Calculated properties

HSE06 run on KGa5SnAsP5 (P3m1), temperature: 300 finished: lattice thermal conductivity along the c axis at 300 K (BTE, HSE06) = 1.70 W m⁻¹ K⁻¹
HSE06 run on HfSi2O3N2 (Pbam), temperature: 300, grain: 20 finished: lattice thermal conductivity along the c axis at 300 K (BTE, HSE06) = 50.92 W m⁻¹ K⁻¹
HSE06 run on TiTaOs4AlSi (P4/mmm), temperature: 300 finished: lattice thermal conductivity along the c axis at 300 K (BTE, HSE06) = 20.05 W m⁻¹ K⁻¹
HSE06 run on Al2GeO5 (C2/c), temperature: 300 finished: lattice thermal conductivity along the c axis at 300 K (BTE, HSE06) = 15.94 W m⁻¹ K⁻¹
HSE06 run on TaBO4 (I41/amd), temperature: 300 finished: lattice thermal conductivity along the c axis at 300 K (BTE, HSE06) = 55.82 W m⁻¹ K⁻¹
HSE06 run on NbCoSn half-Heusler, temperature: 300 finished: lattice thermal conductivity along the c axis at 300 K (BTE, HSE06) = 23.90 W m⁻¹ K⁻¹ [experiment: thermal conductivity = 9.8 W/(m K) (polycrystal, 323 K, less the electrons' part, laser flash)]
HSE06 run on ZnBe2O3 (Imm2), temperature: 300 finished: lattice thermal conductivity along the c axis at 300 K (BTE, HSE06) = 36.41 W m⁻¹ K⁻¹
HSE06 run on MgZn3O4 (P6_3mc), temperature: 300 finished: lattice thermal conductivity along the c axis at 300 K (BTE, HSE06) = 36.36 W m⁻¹ K⁻¹
HSE06+D3 run on tungsten dioxide (P6_3/mmc), temperature: 300 finished: lattice thermal conductivity along the c axis at 300 K (BTE, HSE06) = 6.35 W m⁻¹ K⁻¹, increase in lattice thermal conductivity on isotopic purification at 300 K (HSE06) = 8.2 %
HSE06 run on MgCoAlO4 (P4_122), temperature: 300 finished: lattice thermal conductivity along the c axis at 300 K (BTE, HSE06) = 46.61 W m⁻¹ K⁻¹
HSE06 run on Y2Pt2O7 (Fd-3m), temperature: 300 finished: lattice thermal conductivity along the c axis at 300 K (BTE, HSE06) = 18.47 W m⁻¹ K⁻¹
HSE06 run on CdZnTeS (P3m1), temperature: 300 finished: lattice thermal conductivity along the c axis at 300 K (BTE, HSE06) = 9.69 W m⁻¹ K⁻¹
HSE06 run on LaWB4 (Pbam), temperature: 300 finished: lattice thermal conductivity along the c axis at 300 K (BTE, HSE06) = 54.18 W m⁻¹ K⁻¹
HSE06 run on zircon-type ScPO4 (I41/amd), temperature: 300 finished: lattice thermal conductivity along the c axis at 300 K (BTE, HSE06) = 19.77 W m⁻¹ K⁻¹
HSE06 run on magnesium telluride (F-43m), temperature: 300 finished: lattice thermal conductivity along the c axis at 300 K (BTE, HSE06) = 17.78 W m⁻¹ K⁻¹
HSE06 run on Al2Ta6O11 (P-3m1), temperature: 300 finished: lattice thermal conductivity along the c axis at 300 K (BTE, HSE06) = 18.16 W m⁻¹ K⁻¹
HSE06 run on yttrium oxide (R-3c), temperature: 300 finished: lattice thermal conductivity along the c axis at 300 K (BTE, HSE06) = 12.50 W m⁻¹ K⁻¹ [experiment: Y2O3 (Ia-3): thermal conductivity = 12.72 W/(m K) (300 K)]
HSE06 run on t-zirconia, temperature: 300, grain: 20 finished: lattice thermal conductivity along the c axis at 300 K (BTE, HSE06) = 3.81 W m⁻¹ K⁻¹ [experiment: thermal conductivity = 2.5 W/(m K) (tetragonal, ceramic, 293 K, Y2O3-stabilised (Y-TZP))]
HSE06 run on SnWMo2O8 (Cm), temperature: 300 finished: lattice thermal conductivity along the c axis at 300 K (BTE, HSE06) = 17.18 W m⁻¹ K⁻¹
HSE06 run on HgNb2O6 (Pbcn), temperature: 300 finished: lattice thermal conductivity along the c axis at 300 K (BTE, HSE06) = 2.74 W m⁻¹ K⁻¹
HSE06 run on calcite-type GaBO3 (R-3c), temperature: 300 finished: lattice thermal conductivity along the c axis at 300 K (BTE, HSE06) = 15.85 W m⁻¹ K⁻¹
HSE06 run on GaS (P2/m), temperature: 300 finished: lattice thermal conductivity along the c axis at 300 K (BTE, HSE06) = 5.58 W m⁻¹ K⁻¹ [experiment: GaS (P63/mmc): thermal conductivity = 10 W/(m K) (single crystal, in the basal plane, 295 K, steady-state heat flow)]
HSE06 run on zinc-blende yttrium nitride, temperature: 300 finished: lattice thermal conductivity along the c axis at 300 K (BTE, HSE06) = 72.28 W m⁻¹ K⁻¹
HSE06 run on Be3Se2S (Cmc2_1), temperature: 300 finished: lattice thermal conductivity along the c axis at 300 K (BTE, HSE06) = 50.61 W m⁻¹ K⁻¹
HSE06 run on magnesite (MgCO3) (R-3c), temperature: 300, grain: 20 finished: lattice thermal conductivity along the c axis at 300 K (BTE, HSE06) = 14.94 W m⁻¹ K⁻¹ [experiment: thermal conductivity = 5.83 W/(m K) (magnesite)]
HSE06 run on Cs2HgSnTe4 (I-42m), temperature: 300 finished: lattice thermal conductivity along the c axis at 300 K (BTE, HSE06) = 0.82 W m⁻¹ K⁻¹
HSE06 run on BePtS2 (P-4m2), temperature: 300 finished: lattice thermal conductivity along the c axis at 300 K (BTE, HSE06) = 19.44 W m⁻¹ K⁻¹
HSE06 run on Ba6CeO8 (Fm-3m), temperature: 300 finished: lattice thermal conductivity along the c axis at 300 K (BTE, HSE06) = 1.56 W m⁻¹ K⁻¹
HSE06 run on SnGeO4 (Cmmm), temperature: 300, grain: 20 finished: lattice thermal conductivity along the c axis at 300 K (BTE, HSE06) = 40.15 W m⁻¹ K⁻¹
HSE06 run on Mg4Zr13O30 (P-1), temperature: 300 finished: lattice thermal conductivity along the c axis at 300 K (BTE, HSE06) = 1.49 W m⁻¹ K⁻¹
HSE06 run on β-yttrium disilicate, temperature: 300 finished: lattice thermal conductivity along the c axis at 300 K (BTE, HSE06) = 9.59 W m⁻¹ K⁻¹ [experiment: thermal conductivity = 5.4 W/(m K) (295 K)]
HSE06 run on Ga3AlN4 (P63mc), temperature: 300 finished: lattice thermal conductivity along the c axis at 300 K (BTE, HSE06) = 143.62 W m⁻¹ K⁻¹